Calculated properties

lithium iron tin oxide (LiFeSn₂O₆) in No. 146 by r²SCAN0 (remark: not the ground state) → magnetic moment per atom 0.50 μB/atom
lanthanum titanium arsenide (LaTiAs) in No. 129 by MS-PBEl → volume 22.5 Å^3/atom
magnesium tantalum nitride (Mg₂TaN₃) in No. 36 by DFT-PBEsol → θ_D^el 409.4 K
SrSiTeO6 in P-6c2 by DFT-r2SCAN → volume 12.8 Å^3/atom
Sc₆Bi₂SbS₃ in No. 12, +0.8% uniaxial deformation along [010] by DFT-r2SCAN → volume 21.8 Å^3/atom
Rh3Al5 in P4mm by DFT-HSE06 (remark: doubtful: it includes the strain energy of another functional's geometry) → formation energy from the elements -0.66 eV per atom
tin silicide (Sn₃Si₁₁) in No. 160 by DFT-r2SCAN (remark: doubtful: the gap is so narrow that the bands may be inverted) → electron effective mass m* 0.28 m₀
SrCa2Cd in P4mm by r²SCAN+SOC (remark: doubtful) → average Fermi velocity 3.727 10⁵ m/s
ordered PbSi₀.₂₅Ge₀.₇₅ in No. 156, (10-10) biaxial strain, ε = -1.5% by DFT-PBEsol (remark: without LO-TO splitting) → highest optical phonon frequency at Γ 331 cm^-1
Mn₆SiGe₂ in No. 189 by PBEsol+DMFT → highest long-lived on-site d-electron moment in the paramagnetic (PM) phase 2.884 μ_B, maximum equal-time d-shell moment 3.193 μ_B
Zn₄SSe₂Te in No. 160 by DFT-HSE06 → electron effective mass m* 0.15 m₀
BaTiP₂O₈ in No. 164 by LDA+U → electron effective mass m* 1.05 m₀
Ag₃PS₄ in No. 215 by DFT (LDA) → volume 20.2 Å^3/atom; vs experiment: Ag3PS4 (Pmn21): volume = 21.32 Å³/atom (diffraction)
CuZr2N in R-3m by PET-OMat-S (machine-learned potential) → formation energy from the elements -0.90 eV per atom
intermetallic Ta₂PtCu₃ in No. 166 by WC → calculated energy gap 0.00 eV
barium magnesium antimonide (BaMg₂Sb₂) in No. 15 by DFT-r2SCAN → volume 32.1 Å^3/atom; vs experiment: BaMg2Sb2 (P-3m1): volume = 31.92 Å³/atom (diffraction)